DFT results

1. W$_3$Si$_4$ [I4/mmm, No. 139]: r2SCAN+rVV10+SOC average DOS within approximately ±0.2 eV of the Fermi level 0.167 states/eV per atom
2. monoclinic nitrogen dioxide: PET-MAD-S 1.6+D3(BJ) (machine-learned potential) volume per atom 12.9 Å³/atom [experiment: volume = 13.54 Å³/atom (228 K, diffraction)]